Computed values

Ga3N2Sb [P3m1], +2.25% biaxial strain in the (0001) plane, other dimensions held; r2SCAN+rVV10; energy relative to the unstrained cell 13.43 meV/atom; mean in-plane stress, positive in tension 5.622 GPa
Ga3Al2P3As2 [R3m], +3% shear strain between [0001] and [1-100]; GGA-PBEsol; mean electron effective mass 0.36 electron masses
ordered Ge0.125Si0.875 [Pm, monoclinic], +3% shear strain between [010] and [100]; GGA-PBEsol; energy relative to the unstrained cell 2.652 meV/atom; shear stress 1.391 GPa
iron silicide (Fe5Si3) [P6_3/mcm, hexagonal], -1% biaxial strain in the (0001) plane; GGA-PBE; calculated band gap 0.0 eV [lab value: unstrained Fe5Si3 (P63/mcm): band gap = 0 eV (metallic, no gap)]
Ti2PBr [P-6m2, hexagonal], +1% biaxial strain in the (0001) plane; MS2; density of states within about 0.2 eV of the Fermi level 0.636 states/eV per atom; mean Fermi velocity 2.238 10⁵ m/s
RuNiSn8 intermetallic [I-4c2, tetragonal]; rev-vdW-DF2; formation energy -0.1 eV per atom
GeMoN2F4 [Amm2, orthorhombic]; GLLB-SC; calculated band gap 4.3 eV
In4Se3S [P3m1], +2% biaxial strain in the (0001) plane; PBE+D4 (remark: doubtful: the gap is so narrow that the bands may be crossed or inverted); calculated smallest direct gap 0.094 eV
ordered In0.75Ga0.125Al0.125N [P3m1, trigonal]; LDA; calculated band gap 0.5 eV
cobalt technetium oxide (Co2TcO4) [Imma, orthorhombic]; PBE+U; formation energy -1.5 eV per atom
Li2LaIn intermetallic [Fm-3m, cubic], on the lattice of Li2LuIn; LDA (remark: doubtful); density of states within about 0.2 eV of the Fermi level 0.246 states/eV per atom; mean Fermi velocity 3.780 10⁵ m/s
HgZnSe2 [P3m1], +1% biaxial strain in the (0001) plane, other dimensions held; r²SCAN; mean distance to the nearest neighbour 2.536 Å; shortest distance from Zn to its first shell of neighbours 2.447 Å; longest distance from Zn to its first shell of neighbours 2.543 Å
niobium vanadium nitride (NbVN2) [P-6, hexagonal]; GGA-PBEsol; density of states within about 0.4 eV of the Fermi level 0.176 states/eV per atom; shear modulus (Hill average) 235.7 GPa; Young's modulus (Hill average) 574.4 GPa; elastic constant C11 608.2 GPa; elastic constant C12 220.9 GPa; elastic constant C13 142.2 GPa
Cd2MgZnS2Se2 [Fmm2]; GGA-PBE; longest distance from Se to its first shell of neighbours 2.657 Å
β1-NiZn, +2% biaxial strain in the (001) plane; GGA-PBEsol; density of states within about 0.2 eV of the Fermi level 0.424 states/eV per atom; mean Fermi velocity 5.641 10⁵ m/s; energy relative to the unstrained cell 2.083 meV/atom; mean in-plane stress, positive in tension 0.732 GPa
ScBSb2 [Pmma, orthorhombic], on the lattice of AlBSb2; LDA (remark: doubtful: it relaxed to a cell whose proportions differ from the given one's by over 8%); density of states within about 0.2 eV of the Fermi level 0.601 states/eV per atom
Hg3SSeTe [Imm2]; PET-OMAD-S (machine-learned potential); formation energy -0.2 eV per atom
CaH2O2 [P-3m1, trigonal], +4.5% biaxial strain in the (0001) plane; CHGNet 0.3.0+D3(BJ) (machine-learned potential); volume 11 Å³ per atom [lab value: unstrained CaH2O2 (P-3m1): volume = 10.96 Å³/atom (298 K, diffraction)]
palladium hafnium oxide (PdHfO3) [R-3, rhombohedral]; GGA-PBE; density 8.594 g/cm³; mean distance to the nearest neighbour 2.085 Å; lattice constant a 5.491 Å; lattice constant c 14.78 Å; mean distance from the Pd site to its 6 nearest neighbours 2.276 Å
MoSTe [Cm], +1.5% uniaxial strain along [001]; GW (G0W0 from PBEsol); calculated smallest direct gap 1.204 eV
Ga2PAs [C2]; PBE+rVV10L (remark: doubtful: it includes the strain energy of another functional's geometry); formation energy -0.4 eV per atom
lead mercury selenide (PbHgSe2) [R-3m, rhombohedral]; r²SCAN; volume 26 Å³ per atom
ordered Hf0.5Zr0.5SiO4 [I-4m2, tetragonal], -3% biaxial strain in the (001) plane; LDA; calculated band gap 4.9 eV
MnFe2Ni3 intermetallic [P4/mmm, tetragonal], -1.6% biaxial strain in the (001) plane; MEAM (force field); volume 11 Å³ per atom
lead titanium rhenium oxide (Pb2TiReO6) [Fm-3m, cubic]; GGA-PBEsol; volume 12 Å³ per atom
α-cristobalite SiO2, -1% uniaxial strain along [110]; BKS (force field); energy relative to the unstrained cell 0.246 meV/atom; uniaxial stress, positive in tension -0.579 GPa
ordered Mg0.5Cd0.5Se [R3m, rhombohedral], -0.5% biaxial strain in the (10-10) plane; GGA-PBE; volume 28 Å³ per atom
AuAlZr2O6 [Pmm2], at 5 GPa; HSE06@PBE; calculated band gap 2.1 eV
In2GaScAs4 [P3m1]; GGA-PBEsol (remark: doubtful: the gap is so narrow that the bands may be inverted); hole mass (harmonic mean over directions) 0.093 m_e
BiSbSeTe2, freestanding sheet, +1.6% uniaxial strain in its plane, at right angles to a shortest lattice vector; GGA-PBE; calculated smallest direct gap 0.989 eV
tantalum niobium oxide (TaNbO5) [P2_1/m, monoclinic], at 4 GPa; PET-OMAD-S (machine-learned potential); volume 14 Å³ per atom
In5AlP4As2 [Cm, monoclinic]; GGA-PBEsol; calculated smallest direct gap 0.601 eV